Computed values

C8H6BrN (No. 2) by HSE06+D3 -> calculated min. direct gap 4.601 eV
Mg2TiO4 (No. 139) by HSE -> calculated min. direct gap 3.595 eV
Cs2TlI3 (No. 71) by rSCAN -> calculated min. direct gap 3.771 eV
Zn2STe (No. 160) by r²SCAN -> calculated min. direct gap 0.798 eV
Li2CdSTe (P3m1), +3% biaxial strain in the (0001) plane by DD-RSH-CAM -> calculated min. direct gap 2.716 eV
beta-Zn2V2O7 (C2/m), +1.8% shear strain between [010] and [100] by DD-RSH-CAM -> calculated min. direct gap 5.527 eV
Ba2CaB2O6 (No. 166) by GGA-PBEsol -> calculated min. direct gap 4.311 eV
Ta2MoO8 (No. 35), at 15 GPa by HSE06@PBE -> calculated min. direct gap 3.414 eV
TlH2N (No. 11), +1% biaxial strain in the (001) plane by mBJ (remark: doubtful: a label or description may not fit the structure that was computed) -> calculated min. direct gap 1.988 eV
ZrSe2O6 (No. 164), +3% biaxial strain in the (0001) plane by r2SCAN+D3(BJ) -> calculated min. direct gap 4.423 eV
Ta2O5 (No. 12), +2.4% uniaxial strain along [001] by evGW@r2SCAN -> calculated min. direct gap 6.247 eV; vs measured: unstrained Ta2O5 (Amm2): band gap = 4.0 eV (powder, diffuse reflectance)
Nb2O5 (No. 12), +1.12% shear strain between [100] and [010] by GGA-PBEsol -> calculated min. direct gap 2.726 eV; vs measured: unstrained Nb2O5 (orthorhombic, Pbam): band gap = 3.5 eV
C20H14N2S6 (No. 14), at 3 GPa by DD-RSH-CAM -> calculated min. direct gap 1.919 eV
C9H5N (P-1), at 1 GPa by HSE06+D3(BJ) -> calculated min. direct gap 3.808 eV
PdSBr (No. 12), +3% biaxial strain in the (001) plane, other dimensions held by HSE -> calculated min. direct gap 1.772 eV
Ruddlesden-Popper Sr2TiO4 (No. 139) by r2SCANh -> calculated min. direct gap 3.395 eV